Calculated properties

hexagonal titanium diboride (uniaxial [112̄0] strain of -0.75%) was studied in HSE06, where its computed VBM–CBM gap equals 0.0 eV. When unstrained TiB2 (P6/mmm) is measured, the band gap is 0 eV (a metal, no gap).
Within DD-r2SCANH, MgNiO2 in Pmmm is found to have a computed VBM–CBM gap of 3.8 eV.
AlB₄N₅ in R3m (+1% biaxial strain parallel to (0001)) was studied in HSE06, where its computed VBM–CBM gap equals 4.4 eV.
Sn₄Cu₂In in R3̄m was studied in PBEsol, where its computed VBM–CBM gap equals 0.0 eV.
RhNaCs₂Cl₆ in Fm3̄m was studied in PBEsol0, where its computed VBM–CBM gap equals 3.8 eV.
In₂Zn₂Ag₂Te₃Se₃ in P1 was studied in HISS, where its computed VBM–CBM gap equals 1.1 eV.
BaThF6 in Fm-3m was studied in HSE06, where its computed VBM–CBM gap equals 8.4 eV.
Within r2SCAN0, ZnMgSSe in P4̄m2 is found to have a computed VBM–CBM gap of 4.2 eV.
TlCl₂Br in Cm was studied in HSE06+D3, where its computed VBM–CBM gap equals 3.0 eV.
Within HSE06, Pt₃La₄O₈ in I4/mmm (with the lattice vectors of La₄Ni₃O₈) is found to have a computed VBM–CBM gap of 0.0 eV.
Within r2SCAN, Li₂KAs in Pmmn is found to have a computed VBM–CBM gap of 1.2 eV.
Ba2Pt2Zn in Immm was studied in LDA, where its computed VBM–CBM gap equals 0.0 eV.
Within r2SCAN, BiAgSrBa in F4̄3m (+1.5% biaxial strain parallel to (111)) is found to have a computed VBM–CBM gap of 0.2 eV.
Within r2SCAN, AgNb₅ in Cmmm (uniaxial [100] strain of -1.5%) is found to have a computed VBM–CBM gap of 0.0 eV.
Co₂BaF₆ in P3̄1m was studied in MS-B86bl, where its computed VBM–CBM gap equals 2.1 eV.
Within revPBE0, Mg₃Be₄Se₂Te₅ in R3m is found to have a computed VBM–CBM gap of 3.2 eV.
Within r2SCAN, MgO2 in Pa-3 is found to have a computed VBM–CBM gap of 4.6 eV. When MgO2 (Pa-3) is measured, the optical gap is 4.41 eV (nanostructure, UV-Vis absorption).
Sr2ScRuO6 in Fm-3m (on the lattice of Ba2ScRuO6) was studied in r2SCAN, where its computed VBM–CBM gap equals 0.7 eV.
ZrAuIn in P63mc was studied in HSE12s, where its computed VBM–CBM gap equals 0.0 eV.
Al₂In₃P₃As₂ in Imm2 was studied in r2SCAN+rVV10, where its computed VBM–CBM gap equals 1.5 eV.
Ta2PdAuAl2 in C2/m was studied in HSE03, where its computed VBM–CBM gap equals 0.0 eV.
Within GW (G0W0 from PBE), B3N2P in I-4m2 (+4.5% uniaxial strain along [100]) is found to have a computed VBM–CBM gap of 2.0 eV.
Ge₂SSe₃ in Cm was studied in HSE06+D3(BJ), where its computed VBM–CBM gap equals 1.7 eV.
ErBa₂PO₆ in Fm3̄m (uniaxial [110] strain of +1.6%) was studied in r2SCAN, where its computed VBM–CBM gap equals 2.2 eV.
Within rSCAN, Al3PAs2 in Imm2 (+3% biaxial strain in the (001) plane, other dimensions held) is found to have a computed VBM–CBM gap of 1.7 eV.
LaLuCu2O2Te2 in P4mm was studied in HSE06, where its computed VBM–CBM gap equals 1.9 eV.
Within GW (G0W0 from HSE06), CdCN₂ (cadmium carbodiimide) in R3̄m (+1% biaxial strain parallel to (0001)) is found to have a computed VBM–CBM gap of 4.2 eV.
Within DD-PBE0, Ti₃HfSi₂C₆ in P3m1 (+1.5% biaxial strain parallel to (0001)) is found to have a computed VBM–CBM gap of 1.3 eV.
Zn₂HgCdSe₄ in P4̄2m was studied in PBEsol, where its computed VBM–CBM gap equals 0.3 eV.
Within HSE06, CoCu₈ in I4/mmm (with the lattice vectors of Cu₈Al) is found to have a computed VBM–CBM gap of 0.0 eV.
InZrHf in P4/nmm (-3.6% biaxial strain parallel to (110)) was studied in r2SCAN+SOC, where its computed VBM–CBM gap equals 0.0 eV.
Within HSE12, GaTi₃B in Pm3̄m is found to have a computed VBM–CBM gap of 0.0 eV.